* In2BiP (space group P4mm): PET-MAD-S 1.6 (machine-learned potential) (remark: doubtful: it relaxed to a cell whose proportions differ from the given one's by over 8%) volume 28 Å³ per atom
* monoclinic Ti2GeNiSi2 (space group C2, no. 5): r2SCAN volume 14 Å³ per atom
* InGaAl2P3As (space group Pmm2): GFN1-xTB (tight binding) volume 23 Å³ per atom
* monoclinic Cd3PbSn2S6 (space group Pm, no. 6): PET-MAD-S 1.6 (machine-learned potential) volume 23 Å³ per atom
* wurtzite BP: PBEsol volume 12 Å³ per atom [lab value: BP (F-43m): volume 11.77 Å³/atom (diffraction)]
* hexagonal ZrS2 (space group P63mc, no. 186): PBE+D3(BJ) volume 22 Å³ per atom
* orthorhombic WMoGe2Si2 (space group Cmmm, no. 65): PBE volume 15 Å³ per atom
* antifluorite K2PtCl6: PET-OMat-S (machine-learned potential) volume 28 Å³ per atom [lab value: volume 25.77 Å³/atom (295 K, diffraction)]
* Rb2AgInCl6 double perovskite (space group Fm-3m, no. 225): PBEsol volume 27 Å³ per atom
* monoclinic Mg2Cd2ZnHg3Te8 (space group Cm, no. 8): PBE volume 35 Å³ per atom
* tetragonal Si3C (space group P-4m2, no. 115): PBEsol volume 15 Å³ per atom
* cubic ordered CdTe0.75Se0.25 (space group P-43m, no. 215): r2SCAN volume 34 Å³ per atom
* CdHgZn2Se4 (space group Pm): PBEsol volume 25 Å³ per atom
* η2-AlCu: MACE-MPA-0 (machine-learned potential) volume 14 Å³ per atom [lab value: volume 14.03 Å³/atom (diffraction)]
* orthorhombic In2GaTe3 (space group Immm, no. 71): MACE-MPA-0 (machine-learned potential) volume 29 Å³ per atom
* cubic KBa (space group Pm-3m, no. 221): r2SCAN+D3(BJ) volume 70 Å³ per atom